Simulation summary

Crystal & Symmetry & System & Functional & Remark & Volume per atom [Å³/atom] & lab value \\
\hline
monoclinic Mo2Ir3Co3 & Pm, monoclinic & +0.5% uniaxial strain along [100] & PBEsol & - & 13 & - \\
monoclinic Co2CuPtTi2Si6 & Pm, monoclinic & - & PBEsol & doubtful: the cell's symmetry or starting geometry may have kept it from a lower structure & 15 & - \\
alpha-Ti3C2Si & - & +3% biaxial strain in the (10-10) plane & PET-MAD-S 1.6 (machine-learned potential) & - & 13 & unstrained Ti3C2Si (P63/mmc): volume 11.89 Å³/atom (diffraction) \\
hexagonal ZnTe & P6_3/mmc, hexagonal & - & PBEsol & - & 28 & ZnTe (F-43m): volume 28.22 Å³/atom (diffraction) \\
LaFeSi & P4/nmm & -3% biaxial strain in the (100) plane & optB88-vdW & - & 19 & - \\
tetragonal Au3NbTe4 & P-42m, tetragonal & - & r2SCAN & - & 29 & - \\
tetragonal TeOCl4 & I4/m, tetragonal & - & r2SCAN+rVV10 & - & 23 & - \\
tetragonal CaCuFeP2 & I-4m2, tetragonal & - & vdW-DF2 & not the ground state; doubtful: it relaxed to a cell whose proportions differ from the given one's by over 8% & 18 & - \\